DFT results

compound  case  measured  functional  mean atomic volume [Å^3/atom]
anatase (TiO<sub>2</sub>)  3 GPa  TiO2 (I41/amd) at ambient pressure: volume 12.01 Å³/atom (diffraction)  GGA-PBE  11.5